| compound | symmetry | case | functional | remark | result | measured |
|---|---|---|---|---|---|---|
| monoclinic WMoSiGe3 | Cm, No. 8 | - | PBEsol | - | volume per atom 14.5 Å³/atom | - |
| orthorhombic HfSiC2 | Pmc2_1, No. 26 | (010) face, 18.6 Å film | HSE06 | - | surface energy γ 2.19 J/m² | - |
| Ti2TaNbRu2Al10 | I4/mmm | - | PET-OMAD-S (machine-learned potential) | - | formation energy -0.32 eV atom⁻¹ | - |
| TiMo2TaSe8 | Pmm2 | Bi substituting for Mo (site 2 of 2), 1 in 8 | HSE06 | doubtful: it includes the strain energy of another functional's geometry | substitution energy 2.83 eV | - |
| TeO3 | R-3c | - | r2SCAN | - | unit-cell parameter a 4.945 Å; c 13.08 Å | a = 4.901, c = 13.03 Å (powder X-ray diffraction) |
| orthorhombic iron disilicide (FeSi2) | Cmce, No. 64 | chromium atom occupying an iron lattice site (site 2 of 2), 1 in 8 | AM05 | - | calculated width of the largest electronic gap close to EF 0.573 eV; calculated electronic gap between occupied and empty levels 0.024 eV | FeSi2 (β, Cmce): band gap 0.83 eV (single crystal, indirect, p-type, extrapolated to 0 K, exciton binding energy of 12.6 meV assumed, optical absorption) |
| triclinic BaI4 | P-1, No. 2 | (100) face, 11.5 Å film | HSE06 | - | IP 6.56 eV | - |
| tetragonal CaPdMnGe2 | I-4m2, No. 119 | - | SevenNet-0 (machine-learned potential) | - | Voigt–Reuss–Hill shear modulus 18.69 GPa; Hill-averaged Young's modulus 51.36 GPa; c11 87.89 GPa; c12 48.97 GPa; c13 60.35 GPa; c33 106.5 GPa | - |
| orthorhombic BaMgS2 | Pmmn, No. 59 | (100) face, 12.5 Å film | WC | doubtful: it includes the strain energy of another functional's geometry | surface energy γ 0.62 J/m² | - |
| rhombohedral Sc4PtAu2Zn | R-3m, No. 166 | copper atom occupying a platinum lattice site, 1 in 4 | HSE06 | - | electronic density of states near the Fermi level (within about 0.4 eV) 0.490 states/eV per atom | - |
| orthorhombic AuAlS2 | Ibam, No. 72 | - | revTPSS | doubtful: it includes the strain energy of another functional's geometry | formation energy -0.64 eV atom⁻¹ | - |
| MgZnSiO4 | Pmc21 | Li substituting for Mg, 1 in 4 | DD-r2SCANH | - | calculated width of the largest electronic gap close to EF 4.960 eV; calculated electronic gap between occupied and empty levels 1.530 eV; total spin magnetic moment of the cell 1 Bohr magnetons; max. atomic spin moment ms 0.355 Bohr magnetons | - |
| trigonal MgPb3Sn2S6 | P3m1, No. 156 | chlorine atom occupying a sulfur lattice site (site 6 of 6), 1 in 18 | HSE06 | doubtful: the cells may differ in a second way, such as a distortion that only some of them made, so their differences needn't come from the stated change | calculated width of the largest electronic gap close to EF 0.393 eV; calculated electronic gap between occupied and empty levels 0.000 eV | - |
| monoclinic In6GaAs7 | Cm, No. 8 | tellurium atom occupying an arsenic lattice site (site 3 of 7), 1 in 21 | LDA | doubtful: it includes the strain energy of another functional's geometry | substitution energy 0.25 eV | - |
| rhombohedral Mg4RhPd2Ag | R-3m, No. 166 | - | OFR2 | - | electronic density of states near the Fermi level (within about 0.4 eV) 0.400 states/eV per atom | - |
| orthorhombic Ti5TaRu6 | Immm, No. 71 | neutral antisite ruthenium on the titanium sublattice (site 1 of 3), 24-atom cell, from the pure elements | r2SCAN+rVV10 | - | formation energy 2.77 eV | - |
| BeCdSe2 | Pna21 | (010) surface, 11.9 Å film | TASK | - | E_vac − E_CBM 2.60 eV | - |
| rhombohedral Hf2GaN | R3m, No. 160 | (11-20) face, 9.5 Å film | vdW-DF3-opt1 | doubtful: it includes the strain energy of another functional's geometry | surface energy γ 2.15 J/m² | - |
| tetragonal Ti2VSi2 | P4/mbm, No. 127 | (100) face, 9.6 Å film | vdW-DF2 | - | electronic density of states near the Fermi level (within about 0.2 eV) 0.923 states/eV per atom; spin polarization near the Fermi level -3.32 %; max. atomic spin moment ms 0.641 Bohr magnetons | - |
| orthorhombic HfSn2SiO8 | Immm, No. 71 | neutral vacancy on the oxygen sublattice (next to 1 Si), 24-atom cell | HSE06 | - | largest displacement magnitude among host-lattice atoms 0.735 Å | - |
| rhombohedral Ag4CoIr3Te8 | R-3m, No. 166 | - | HSE06 | - | harmonic mean of the directional hole effective masses 0.538 m0 | - |
| tetragonal yttrium oxytelluride (Y2O2Te) | I4/mmm, No. 139 | neutral hydrogen at an interstitial site, 25-atom cell | r2SCAN | - | largest displacement magnitude among host-lattice atoms 0.211 Å | - |
| NbWMo4 | Cmm2 | (010) surface, 8.9 Å film | HSE12s+SOC | - | calculated electronic band gap 0.00 eV | - |
| orthorhombic Y3AlN | Cmcm, No. 63 | (110) face, 13.6 Å film | HSE06 | - | calculated electronic band gap 0.00 eV | - |
| monoclinic Sr2Cu2HfSe5 | C2/m, No. 12 | (010) face, 4.0 Å film | rev-vdW-DF2 | doubtful: it includes the strain energy of another functional's geometry | surface energy γ 0.52 J/m² | - |
| rhombohedral TlBO3 | R-3c, No. 167 | - | LDA | doubtful: it includes the strain energy of another functional's geometry | formation energy -1.77 eV atom⁻¹ | - |
| Rh3NiZn4 | P4/mmm | - | PBEsol | - | electronic density of states near the Fermi level (within about 0.4 eV) 0.688 states/eV per atom; Voigt–Reuss–Hill shear modulus 80.77 GPa; Hill-averaged Young's modulus 212.6 GPa; c11 250.6 GPa; c12 164.0 GPa; c13 161.8 GPa | - |
| TaGaOBr3Cl | P1 | - | r2SCAN+rVV10 | doubtful: it includes the strain energy of another functional's geometry | ΔE_mix vs. C2 TaGaOCl4 and C2 TaGaOBr4 0.712 meV/atom | - |
| hexagonal ZrIrAs | P-6m2, No. 187 | - | PET-MAD-S 1.6 (machine-learned potential) | - | lowest Γ-point phonon frequency excluding acoustic modes (imaginary reported as negative) 68.29 cm⁻¹ | - |
| Ba4PtPdBr2 | P2/m | neutral Pd-on-Br antisite (site 2 of 2), 32-atom cell, from the pure elements | HSE06 | doubtful: it includes the strain energy of another functional's geometry | formation energy 2.79 eV | - |
| PtCu3 | Pm-3m | Hf substituting for Cu, 1 in 24 | r2SCAN | - | electronic density of states near the Fermi level (within about 0.4 eV) 0.306 states/eV per atom | - |
| trigonal NbW3S6Se2 | P3m1, No. 156 | chlorine atom occupying a selenium lattice site (site 2 of 2), 1 in 8 | r2SCAN+D3(BJ) | - | unit-cell parameter a 3.235 Å; c 24.92 Å; ⟨d⟩ from the doped site to its 3 NNs 2.508 Å; relative change in mean atomic volume -0.581 % | - |